Q: What does rMS-RPBEl give for W3Co4Ag (P3m1, no. 156)?
A: The total magnetic moment per atom is 0.66 Bohr magnetons per atom.

Task: estimate the LDA result for Zn3Ga2Se6 (R3, no. 146) (+1% biaxial strain in the (10-10) plane).
Answer: computed lowest direct bandgap 1.093 eV

Task: estimate the r2SCAN+rVV10 result for Cu2CrSe4 (Aem2, no. 39).
Answer: total magnetic moment per atom 0.13 Bohr magnetons per atom

Task: estimate the HSE06 result for RhNiCu3Al5 (P4mm, no. 99).
Answer: mean density of states in a window of roughly ±0.2 eV centred on EF 0.237 states/eV per atom

Q: What does PBEsol+SOC give for Heusler MnCo2Si (Fm-3m) (+1.2% biaxial strain in the (001) plane)?
A: The total magnetic moment per atom is 1.25 Bohr magnetons per atom.
Experiment gives unstrained MnCo2Si (Fm-3m) a saturation moment per atom of 1.225 μB.

Q: What does r²SCAN give for FeIr6Cu (P4/mmm, no. 123) (on the lattice of FePt6Cu)?
A: The mean density of states in a window of roughly ±0.2 eV centred on EF is 1.042 states/eV per atom, the degree of spin polarisation around EF is -1.71 % and the highest spin moment of any atom is 3.344 Bohr magnetons.

Q: What does r²SCAN give for Li2O (I41/amd)?
A: The strong-absorption onset (α = 10 μm⁻¹) is 4.239 eV, the optical reflectivity at a wavelength of 589 nm is 8.208 %, the real refractive index (589 nm) is 1.803, the k (589 nm) is 0.001, the real refractive index (193 nm) is 1.864 and the k (193 nm) is 1.236.
Experimentally, Li2O (Fm-3m) has a refractive index of 1.644 (at 589.3 nm, 293 K).

Q: What does HSE06 give for LuNbO4 (I41/a, no. 88) (on the lattice of LuBiO4)?
A: The electron effective mass m* is 2.01 m_0.

Q: What does r²SCAN give for Mg3ZnV2O8 (R-3m) (+2.4% uniaxial strain along [0001], other dimensions held)?
A: The highest spin moment of any atom is 1.041 Bohr magnetons, the E_strained − E_unstrained is 5.153 meV/atom and the tension-positive uniaxial stress is 6.885 GPa.

Q: What does MACE-MPA-0 (machine-learned potential) give for Eu3SnSeTe3 (R3m) (remark: without LO-TO splitting)?
A: The highest phonon wavenumber at q = 0 (without LO–TO splitting) is 135 1/cm.

Task: estimate the TPSSh result for KTlCdSnS4 (I222, no. 23).
Answer: computed band gap 3.26 eV

Q: What does HSE06+D3(BJ) give for Sc2OS2 (P4/nmm, no. 129)?
A: The bulk modulus B is 103 GPa.

Q: What does r2SCAN+rVV10 give for La6CoSn2 (P-62m, no. 189) (+1.5% biaxial strain in the (0001) plane)?
A: The mean density of states in a window of roughly ±0.2 eV centred on EF is 1.243 states/eV per atom, the E_strained − E_unstrained is 3.415 meV/atom and the direction-averaged in-plane stress σip (positive for tension) is 1.175 GPa.

Task: estimate the LAK result for ordered W0.75Mo0.25O3 (I4mm, no. 107).
Answer: volume 14.3 Å³/atom

Task: estimate the r²SCAN result for Mg3Y3Hg3TlIn2 (Imm2, no. 44) (+2.25% shear strain between [010] and [001]).
Answer: mean density of states in a window of roughly ±0.4 eV centred on EF 0.308 states/eV per atom, E_strained − E_unstrained 0.785 meV/atom and shear stress component 0.502 GPa

Task: estimate the PBEsol result for ordered Al0.5Ga0.5N (P-3m1, no. 164).
Answer: electron effective mass m* 0.34 m_0

Q: What does HSE06 give for Pb5HgS6 (C2/m) (-0.8% biaxial strain in the (001) plane)?
A: The a-axis lattice constant is 7.204 angstrom, the b-axis length is 12.30 angstrom, the c-axis lattice parameter is 7.351 angstrom, the ρ is 7.739 g/cc, the mean distance to the closest neighbouring atom is 2.818 angstrom and the shortest Pb–neighbor distance in the first coordination shell is 2.835 angstrom.

Q: What does r²SCAN give for BaIn2O4 (P21/m) (+0.8% biaxial strain in the (100) plane)?
A: The electron effective mass m* is 0.33 m_0.

Task: estimate the r²SCAN result for Rb3CoH6 (Fm-3m, no. 225).
Answer: bulk modulus B 26 GPa

Q: What does PBEsol give for Ga5AlP2Sb4 (C2) (-1.6% biaxial strain in the (001) plane)?
A: The volume is 25.0 Å³/atom.

Q: What does r²SCAN give for InBi2Te4 (Pbam, no. 55) (remark: doubtful: it relaxed to a cell whose proportions differ from the given one's by over 8%)?
A: The volume is 35.4 Å³/atom.

Q: What does HSE06 give for Fe4CoNi2 (Fmm2, no. 42) (+2% biaxial strain in the (001) plane)?
A: The total magnetic moment per atom is 2.15 Bohr magnetons per atom.

Q: What does mBJ give for AgCd2GaS4 (I-42m, no. 121) (remark: doubtful)?
A: The harmonic mean of the directional hole effective masses is 1.362 m_0.

Task: estimate the HSE06 result for Y2Co4SiGe (Amm2, no. 38) (no spin).
Answer: mean density of states in a window of roughly ±0.4 eV centred on EF 0.372 states/eV per atom